crystal	symmetry	case	functional	remark	result	measured
TiSe	Pnma	(110) surface, 4.5 Å film	LDA	-	calculated energy gap 0.00 eV	-
WO2F2	-	niobium substitutional on tungsten in a sheet, with 25% niobium	LDA	-	net spin magnetic moment per cell 0.938 Bohr magnetons; maximum site-projected spin moment 0.361 Bohr magnetons	-
In2Al6AsSb7	P3m1, trigonal	neutral antimony monovacancy (site 5 of 7), calculated in a cell of 48 atoms	r2SCAN+D3(BJ)-ATM	doubtful	net spin magnetic moment per cell 1 Bohr magnetons; maximum site-projected spin moment 0.143 Bohr magnetons	-
Sr2YTaO6 (strontium yttrium tantalum oxide)	P21/c, monoclinic	(010) face, 8.8 Å thick film	HSE	-	calculated energy gap 4.84 eV	bulk Sr2YTaO6 (P21/c): optical gap 4.7 eV (at room temperature, from the onset of optical absorption)
Mg2CrAl3S8 (magnesium chromium aluminum sulfide)	R-3m, rhombohedral	neutral antisite magnesium on the aluminum sublattice, calculated in a cell of 28 atoms	PBEsol+DMFT	-	largest paramagnetic-state d-shell local moment at long times 2.957 Bohr magnetons; largest instantaneous d-shell magnetic moment 3.211 Bohr magnetons	-
In3Se (indium selenide)	C2/m, monoclinic	-	r²SCAN	-	lattice constant a 6.879 angstrom; b lattice parameter 3.983 angstrom; lattice constant c 8.127 angstrom; calculated density 6.588 g/cm^3; mean NN distance 2.968 angstrom; average nearest-neighbor distance around In (CN = 6) 3.042 angstrom	-
Ti2Cu3Al intermetallic	Cmmm, orthorhombic	(100) face, 8.3 Å thick film	BEEF-vdW	-	E_vac − E_F 4.39 eV	-
ScS (scandium sulfide)	P63/mmc, hexagonal	(11-20) face, 9.0 Å thick film	BEEF-vdW	doubtful: it includes the strain energy of another functional's geometry	surface energy 1.11 J/m²	-
Nb3V2N5	P-6m2	-	GGA-PBEsol	-	D(E) averaged from about 0.4 eV below to about 0.4 eV above E_F 0.207 states/eV per atom	-
Mg8PdAu2 intermetallic	Immm, orthorhombic	zinc substitutional on magnesium (next to 2 Au, 8 Mg and 2 Pd), 1-in-32 replacement	PET-MAD-S 1.6 (machine-learned potential)	-	substitution energy E_sub 0.07 eV	-
Pb3SSe2(010) slab	P21/m, monoclinic	8.5 Å thick film	vdW-DF-C09	-	VBM depth below vacuum 4.63 eV	-
Ba4P2O(110) slab	Cmce, orthorhombic	16.2 Å thick film	GGA-PBEsol	-	VBM depth below vacuum 2.57 eV	-
TaVMoC2	R3m	neutral Mo-on-V antisite, 35-atom cell, from the pure elements	r2SCAN+SOC	-	defect formation energy 1.36 eV	-
TaSn3S6Se2	Pm	-	HSE	doubtful: it includes the strain energy of another functional's geometry	ΔH_f -0.53 eV per atom	-
TiSiC2	P-4m2, tetragonal	neutral carbon monovacancy (next to 2 Si and 2 Ti), calculated in a cell of 32 atoms	CAM-B3LYP	doubtful	calculated width of the largest electronic gap close to E_F 0.739 eV; net spin magnetic moment per cell 0.000 Bohr magnetons	-
RhNiAuIn intermetallic	F-43m, cubic	cadmium substitutional on gold, 1-in-8 replacement	r2SCAN+rVV10	-	substitution energy E_sub -0.37 eV	-
CsBH4	-	(001) film, about 14 Å thick (on the ordered crystal's own axes), with Cl for the outermost H	r²SCAN	-	VBM depth below vacuum 4.64 eV	-
CsRb2Au3SbAs	R3m	-	OFR2	-	harmonic average of the effective mass of holes over crystal directions 0.553 m_0	-
ZrIn2Al intermetallic	I4/mmm, tetragonal	(100) face, 8.2 Å thick film	r²SCAN	-	E_vac − E_F 4.21 eV	-
Cr3Ru intermetallic	P4/mmm, tetragonal	(110) face, 6.0 Å thick film	PBEsol+DMFT	-	largest paramagnetic-state d-shell local moment at long times 3.949 Bohr magnetons; largest instantaneous d-shell magnetic moment 4.116 Bohr magnetons	-
BaCaO2 (barium calcium oxide)	P4/mmm, tetragonal	-	rigid-ion Morse (force field)	-	bulk modulus K 71 GPa	-
HfZr2S6 (hafnium zirconium sulfide)	P-3m1, trigonal	(11-20) face, 7.0 Å thick film	GGA-PBEsol	-	VBM depth below vacuum 5.58 eV	-
CsK2RhO2 (cesium potassium rhodium oxide)	I4/mmm, tetragonal	neutral potassium monovacancy, 30-atom cell, chemical potentials of the pure elements	GGA-PBEsol	-	defect formation energy 1.48 eV	-
CdC4N2H4Cl2	C2/m, monoclinic	tellurium substitutional on chlorine, 1-in-4 replacement	r²SCAN	-	substitution energy E_sub 3.01 eV	-
Nb8NiPt3 intermetallic	C2/m, monoclinic	-	MACE-MPA-0 (machine-learned potential)	-	polycrystalline shear wave velocity 2.055 km s⁻¹; elastic-constant Debye temperature T_D 269.9 K	-
RbNaZnS2	C2/c	(001) surface, 10.6 Å film	HSE	-	VBM depth below vacuum 5.06 eV	-
NiAg2Cu5 intermetallic	Cm, monoclinic	-	GGA-PBEsol	-	volume per atom 12.7 Å³/atom	-
Hf3ZrTa4Nb4 intermetallic	Cm, monoclinic	-	r²SCAN	-	volume per atom 19.3 Å³/atom	-
ScTiGe4	Amm2	-	MACE-MPA-0 (machine-learned potential)	without LO-TO splitting	ω_max(Γ) 262 cm^-1	-
CsTe2O6	Fd-3m	-	HSE12+SOC	-	D(E) averaged from about 0.4 eV below to about 0.4 eV above E_F 0.041 states/eV per atom	-
Zn4S3Te	P-4m2	neutral S vacancy (site 1 of 2), 32-atom cell	GGA-PBEsol	-	mean outward displacement of first-shell atoms from the defect site -0.269 angstrom; maximum host-atom displacement 1.159 angstrom	-
Ge7SSe3Te3	Cm, monoclinic	bismuth substitutional on tellurium (site 2 of 3), 1-in-12 replacement	N12	-	calculated width of the largest electronic gap close to E_F 0.326 eV; calculated occupied-unoccupied gap 0.000 eV	-